## Heusler GdAg₂In
DFT-r2SCAN results
volume: 21 Å³ per atom
measured: volume 21.12 Å³/atom (diffraction)

## CuFeO₂ (space group Cc, No. 9)
r2SCANh results
largest atomic moment: 3.64 μB
magnetisation: 0.00 T
lead of parallel spins over the best other order: -209 meV per magnetic atom
measured: CuFeO2 (delafossite, rhombohedral, R-3m): saturation moment per atom 1.25 μB (powder, in a saturating field, 8 K, pulsed-field magnetization); CuFeO2 (R-3m): ordered moment 4.4 μB (for Fe, by neutron diffraction)